At the HISS level, AuLiCu2 [P4/mmm] shows a volume of 13.5 Å³ per atom. According to SCAN+rVV10, SiSn [#44] has a volume of 28.3 Å³ per atom. According to MACE-MPA-0 (machine-learned potential), copper aluminum dioxide [#33] has a volume of 11.4 Å³ per atom. In experiments on CuAlO2 (R-3m), the volume is 10.04 Å³/atom (diffraction). According to HISS, C₅GeSn₂ [#6] has a volume of 15.5 Å³ per atom. According to HSE06, CuInSnSe4 [I-4] has a volume of 27.4 Å³ per atom. According to PBEsol, Nb2W5 [R-3m] (+0.5% biaxial strain in the (0001) plane) has a volume of 16.2 Å³ per atom. According to r2SCAN, Al₄N₃Sb [#156] (P = 3 GPa) has a volume of 13.9 Å³ per atom. At the LDA level, CuCoS2 [P21/m] shows a volume of 15.1 Å³ per atom.